HfSnO4 (space group #18) by DFT (PBE) → calculated lowest direct band-gap energy E_dir 3.082 eV
alpha-gallium nitride by PET-OMAD-S (machine-learned potential) (remark: without LO-TO splitting) → highest optical phonon frequency at Γ 675 cm-1; vs expt.: highest zone-centre phonon 692 cm⁻¹ (300 K, inelastic x-ray scattering)